Computed values

With PET-OMat-S (machine-learned potential), we obtain for CaZrPd2 (P4/mmm, No. 123) a Voigt–Reuss–Hill shear modulus of 27.41 GPa, a modulus of elasticity (Hill average) of 73.00 GPa, a second-order elastic constant C11 of 113.7 GPa, a second-order elastic constant C12 of 67.30 GPa, a second-order elastic constant C13 of 44.57 GPa and a second-order elastic constant C33 of 111.9 GPa.

With SevenNet-0 (machine-learned potential), we obtain for TiW2Sn (Ama2, No. 40) a Voigt–Reuss–Hill shear modulus of 71.30 GPa, a modulus of elasticity (Hill average) of 194.0 GPa, an isotropic Poisson ratio (VRH) of 0.360, a longitudinal acoustic velocity (polycrystalline average) of 4.989 km/s, a v_t (polycrystal) of 2.333 km/s and a Θ_D (elastic) of 304.5 K.

With SevenNet-0 (machine-learned potential), we obtain for Ti2CAs (P63/mmc, No. 194) a Voigt–Reuss–Hill shear modulus of 61.36 GPa, a modulus of elasticity (Hill average) of 163.3 GPa, a second-order elastic constant C11 of 209.6 GPa, a second-order elastic constant C12 of 111.9 GPa, a second-order elastic constant C13 of 145.8 GPa and a second-order elastic constant C33 of 235.9 GPa.

With PET-OMAD-S (machine-learned potential), we obtain for HfIrCuSn (I-4m2, No. 119) (remark: doubtful: the cell is unstable against strain in DFT) a Voigt–Reuss–Hill shear modulus of 21.90 GPa, a modulus of elasticity (Hill average) of 62.96 GPa, a second-order elastic constant C11 of 220.7 GPa, a second-order elastic constant C12 of 116.5 GPa, a second-order elastic constant C13 of 165.6 GPa and a second-order elastic constant C33 of 172.8 GPa.

Calculations on Ba4BiTe2I (I4/mmm, No. 139) with PET-OMAD-S (machine-learned potential) yield a Voigt–Reuss–Hill shear modulus of 13.56 GPa, a modulus of elasticity (Hill average) of 34.67 GPa, a second-order elastic constant C11 of 67.30 GPa, a second-order elastic constant C12 of 8.00 GPa, a second-order elastic constant C13 of 7.60 GPa and a second-order elastic constant C33 of 54.97 GPa.

With SevenNet-0 (machine-learned potential), we obtain for VNi5 (F-43m, No. 216) a Voigt–Reuss–Hill shear modulus of 59.08 GPa, a modulus of elasticity (Hill average) of 159.1 GPa, a second-order elastic constant C11 of 230.1 GPa, a second-order elastic constant C12 of 143.7 GPa, a second-order elastic constant C44 of 72.85 GPa and an isotropic Poisson ratio (VRH) of 0.346.

Calculations on NbTi3Si2Ge2 (Pmmm, No. 47) with MACE-MPA-0 (machine-learned potential) yield a Voigt–Reuss–Hill shear modulus of 49.21 GPa, a modulus of elasticity (Hill average) of 131.6 GPa, an isotropic Poisson ratio (VRH) of 0.337, a longitudinal acoustic velocity (polycrystalline average) of 5.905 km/s, a v_t (polycrystal) of 2.926 km/s and a Θ_D (elastic) of 389.5 K.

With DFT (LDA), we obtain for Si5Sn (P3m1, No. 156) a Voigt–Reuss–Hill shear modulus of 51.59 GPa, a modulus of elasticity (Hill average) of 128.3 GPa, a second-order elastic constant C11 of 154.5 GPa, a second-order elastic constant C12 of 52.36 GPa, a second-order elastic constant C13 of 39.91 GPa and a second-order elastic constant C33 of 176.8 GPa.

With PET-MAD-S 1.6 (machine-learned potential), we obtain for Fr2Na3Br5 (C2/m, No. 12) a Voigt–Reuss–Hill shear modulus of 7.86 GPa, a modulus of elasticity (Hill average) of 20.15 GPa, an isotropic Poisson ratio (VRH) of 0.283, a longitudinal acoustic velocity (polycrystalline average) of 2.486 km/s, a v_t (polycrystal) of 1.369 km/s and a Θ_D (elastic) of 137.3 K.

With PET-OMat-S (machine-learned potential), we obtain for YAgSn2S4 (P2/m) a Voigt–Reuss–Hill shear modulus of 25.94 GPa, a modulus of elasticity (Hill average) of 67.93 GPa, an isotropic Poisson ratio (VRH) of 0.309, a longitudinal acoustic velocity (polycrystalline average) of 4.337 km/s, a v_t (polycrystal) of 2.279 km/s and a Θ_D (elastic) of 265.4 K.

With Hartree-Fock, we obtain for ScAsO4 (I41/a) a Voigt–Reuss–Hill shear modulus of 89.74 GPa, a modulus of elasticity (Hill average) of 230.9 GPa, a second-order elastic constant C11 of 368.5 GPa, a second-order elastic constant C12 of 150.4 GPa, a second-order elastic constant C13 of 106.7 GPa and a second-order elastic constant C33 of 224.7 GPa.

With PET-OMat-S (machine-learned potential), we obtain for CdSnSeTe (R-3m, No. 166) a Voigt–Reuss–Hill shear modulus of 18.83 GPa, a modulus of elasticity (Hill average) of 49.75 GPa, a second-order elastic constant C11 of 70.21 GPa, a second-order elastic constant C12 of 33.86 GPa, a second-order elastic constant C13 of 35.57 GPa and a second-order elastic constant C33 of 66.06 GPa.

With DFT-HSE06, we obtain for CdVO3 (Cmcm, No. 63) a Voigt–Reuss–Hill shear modulus of 25.79 GPa, a modulus of elasticity (Hill average) of 71.74 GPa, a maximum atom-resolved spin moment of 0.787 μ_B, an isotropic Poisson ratio (VRH) of 0.391, a longitudinal acoustic velocity (polycrystalline average) of 5.744 km/s and a v_t (polycrystal) of 2.433 km/s.

Calculations on WC-type ruthenium monoboride with PET-OMAD-S (machine-learned potential) yield a Voigt–Reuss–Hill shear modulus of 164.0 GPa, a modulus of elasticity (Hill average) of 416.7 GPa, a second-order elastic constant C11 of 498.6 GPa, a second-order elastic constant C12 of 168.8 GPa, a second-order elastic constant C13 of 197.4 GPa and a second-order elastic constant C33 of 617.9 GPa.

With PET-OMAD-S (machine-learned potential), we obtain for Cs2Ca2AsSb (P4mm, No. 99) a Voigt–Reuss–Hill shear modulus of 10.63 GPa, a modulus of elasticity (Hill average) of 26.97 GPa, a second-order elastic constant C11 of 39.75 GPa, a second-order elastic constant C12 of 7.28 GPa, a second-order elastic constant C13 of 12.80 GPa and a second-order elastic constant C33 of 29.91 GPa.

Calculations on Lu2S2O6ClF (Pm, No. 6) with DFT-PBEsol yield a Voigt–Reuss–Hill shear modulus of 20.22 GPa, a modulus of elasticity (Hill average) of 52.96 GPa, a largest normal-mode wavenumber at the simulation cell's Brillouin-zone center of 1028 1/cm, an isotropic Poisson ratio (VRH) of 0.309, a longitudinal acoustic velocity (polycrystalline average) of 4.059 km/s and a v_t (polycrystal) of 2.132 km/s.

With PET-OMat-S+D3(BJ) (machine-learned potential), we obtain for LuBiO4 (P2/c) a Voigt–Reuss–Hill shear modulus of 45.88 GPa, a modulus of elasticity (Hill average) of 123.3 GPa, an isotropic Poisson ratio (VRH) of 0.344, a longitudinal acoustic velocity (polycrystalline average) of 4.441 km/s, a v_t (polycrystal) of 2.165 km/s and a Θ_D (elastic) of 310.7 K.

With MACE-MPA-0 (machine-learned potential), we obtain for Lu2Hf2O7 (lutetium hafnate) (C2/m, No. 12) a Voigt–Reuss–Hill shear modulus of 38.86 GPa, a modulus of elasticity (Hill average) of 105.4 GPa, an isotropic Poisson ratio (VRH) of 0.356, a longitudinal acoustic velocity (polycrystalline average) of 4.713 km/s, a v_t (polycrystal) of 2.229 km/s and a Θ_D (elastic) of 297.6 K.

Calculations on Na2LaInTe4 (P2/m, No. 10) with DFT-PBEsol yield a Voigt–Reuss–Hill shear modulus of 14.57 GPa, a modulus of elasticity (Hill average) of 37.49 GPa, an isotropic Poisson ratio (VRH) of 0.287, a longitudinal acoustic velocity (polycrystalline average) of 3.036 km/s, a v_t (polycrystal) of 1.659 km/s and a Θ_D (elastic) of 173.9 K.

With MACE-MPA-0 (machine-learned potential), we obtain for TaRhP (P-62m, No. 189) a Voigt–Reuss–Hill shear modulus of 91.95 GPa, a modulus of elasticity (Hill average) of 244.2 GPa, a second-order elastic constant C11 of 351.6 GPa, a second-order elastic constant C12 of 169.7 GPa, a second-order elastic constant C13 of 186.4 GPa and a second-order elastic constant C33 of 340.9 GPa.

With PET-OMat-S (machine-learned potential), we obtain for W6IrAl (Pm-3, No. 200) a Voigt–Reuss–Hill shear modulus of 137.4 GPa, a modulus of elasticity (Hill average) of 352.4 GPa, a second-order elastic constant C11 of 553.3 GPa, a second-order elastic constant C12 of 128.5 GPa, a second-order elastic constant C44 of 101.9 GPa and an isotropic Poisson ratio (VRH) of 0.282.

With PET-OMat-S (machine-learned potential), we obtain for Y4PNS2 (P2/m, No. 10) a Voigt–Reuss–Hill shear modulus of 63.90 GPa, a modulus of elasticity (Hill average) of 157.2 GPa, an isotropic Poisson ratio (VRH) of 0.230, a longitudinal acoustic velocity (polycrystalline average) of 6.141 km/s, a v_t (polycrystal) of 3.638 km/s and a Θ_D (elastic) of 442.1 K.

Calculations on rutile titanium dioxide with DFT-PBEsol yield a Voigt–Reuss–Hill shear modulus of 110.2 GPa, a modulus of elasticity (Hill average) of 284.5 GPa, a total energy with respect to the anatase phase of 19.85 meV per atom and an isotropic Poisson ratio (VRH) of 0.291. Measurements on TiO2 (P42/mnm) find a shear modulus of 111.6 GPa (Hill average of measured elastic constants), a Young's modulus of 283 GPa (rutile, ceramic) and a Poisson's ratio of 0.27 (rutile, ceramic, fully dense).

Calculations on Mg4RhAu (P4/mmm) with PET-OMAD-S (machine-learned potential) yield a Voigt–Reuss–Hill shear modulus of 35.27 GPa, a modulus of elasticity (Hill average) of 89.89 GPa, a second-order elastic constant C11 of 107.2 GPa, a second-order elastic constant C12 of 68.80 GPa, a second-order elastic constant C13 of 54.73 GPa and a second-order elastic constant C33 of 64.23 GPa.

With DFT-PBEsol, we obtain for RbI (rubidium iodide) (P63/mmc, No. 194) a Voigt–Reuss–Hill shear modulus of 4.86 GPa, a modulus of elasticity (Hill average) of 12.69 GPa, a ΔE relative to the B1 phase of 19.57 meV per atom, an isotropic Poisson ratio (VRH) of 0.307 and a longitudinal acoustic velocity (polycrystalline average) of 2.193 km/s. As measured, RbI (B1, Fm-3m) has a longitudinal speed of sound of 2.24 km/s (polycrystal). As measured, RbI (Fm-3m) has a shear modulus of 4.9 GPa (polycrystal, 298 K) and a Young's modulus of 13 GPa (polycrystal, 298 K). As measured, RbI (rock salt, Fm-3m) has a Poisson's ratio of 0.303 (298 K, Hill average of measured single-crystal constants, ultrasonic pulse).

With PET-OMat-S+D3(BJ) (machine-learned potential), we obtain for BaTa2O6 (barium metatantalate) (Pbam, No. 55) a Voigt–Reuss–Hill shear modulus of 67.39 GPa, a modulus of elasticity (Hill average) of 172.2 GPa, an isotropic Poisson ratio (VRH) of 0.278, a longitudinal acoustic velocity (polycrystalline average) of 5.291 km/s, a v_t (polycrystal) of 2.936 km/s and a Θ_D (elastic) of 403.5 K.

Calculations on Rb3TaSeTe3 (R3m, No. 160) with PET-OMat-S (machine-learned potential) yield a Voigt–Reuss–Hill shear modulus of 4.84 GPa, a modulus of elasticity (Hill average) of 12.64 GPa, a second-order elastic constant C11 of 16.62 GPa, a second-order elastic constant C12 of 6.69 GPa, a second-order elastic constant C13 of 8.01 GPa and a second-order elastic constant C33 of 20.21 GPa.

With DFT (LDA), we obtain for CsRbCdZrO4 (I-4, No. 82) a Voigt–Reuss–Hill shear modulus of 8.89 GPa, a modulus of elasticity (Hill average) of 24.99 GPa, a second-order elastic constant C11 of 88.25 GPa, a second-order elastic constant C12 of 41.05 GPa, a second-order elastic constant C13 of 47.75 GPa and a second-order elastic constant C33 of 40.05 GPa.

Calculations on Cd5SSe2Te2 (R3m) with DFT-PBEsol yield a Voigt–Reuss–Hill shear modulus of 14.61 GPa, a modulus of elasticity (Hill average) of 39.78 GPa, a second-order elastic constant C11 of 71.23 GPa, a second-order elastic constant C12 of 37.51 GPa, a second-order elastic constant C13 of 33.64 GPa and a second-order elastic constant C33 of 77.48 GPa.

Calculations on chalcopyrite magnesium germanium phosphide with DFT-r2SCAN yield a Voigt–Reuss–Hill shear modulus of 35.73 GPa, a modulus of elasticity (Hill average) of 92.04 GPa, a second-order elastic constant C11 of 113.8 GPa, a second-order elastic constant C12 of 51.46 GPa and a second-order elastic constant C13 of 59.03 GPa.

Calculations on rock-salt thallium bromide with DFT-PBEsol yield a Voigt–Reuss–Hill shear modulus of 7.37 GPa, a modulus of elasticity (Hill average) of 19.79 GPa, a second-order elastic constant C11 of 48.96 GPa, a second-order elastic constant C12 of 7.05 GPa, a second-order elastic constant C44 of 2.99 GPa and a largest normal-mode wavenumber at the simulation cell's Brillouin-zone center of 56.72 1/cm. In the lab, TlBr (Pm-3m) shows a shear modulus of 8.9 GPa and a Young's modulus of 23 GPa.

Calculations on HfZr3Ta2Nb2Ge4 (C2, No. 5) with SevenNet-l3i5 (machine-learned potential) yield a Voigt–Reuss–Hill shear modulus of 51.33 GPa, a modulus of elasticity (Hill average) of 137.9 GPa, a largest normal-mode wavenumber at the simulation cell's Brillouin-zone center of 241.4 1/cm, an enthalpy of mixing ΔH_mix from the Immm end members Zr2TaNbGe2 and Hf2TaNbGe2 of -5.053 meV per atom, an isotropic Poisson ratio (VRH) of 0.343 and a longitudinal acoustic velocity (polycrystalline average) of 4.747 km/s.